First-principles data

Experimentally, unstrained AgInSe2 (I-42d) has a highest zone-centre phonon of 219 cm⁻¹ (single crystal, polarised far-infrared reflectivity at room temperature).
Q: What does LDA give for chalcopyrite AgInSe2 (+1% equibiaxial strain in (001)) (remark: without LO-TO splitting)?
A: The highest phonon wavenumber at q = 0 (without LO–TO splitting) is 211 1/cm.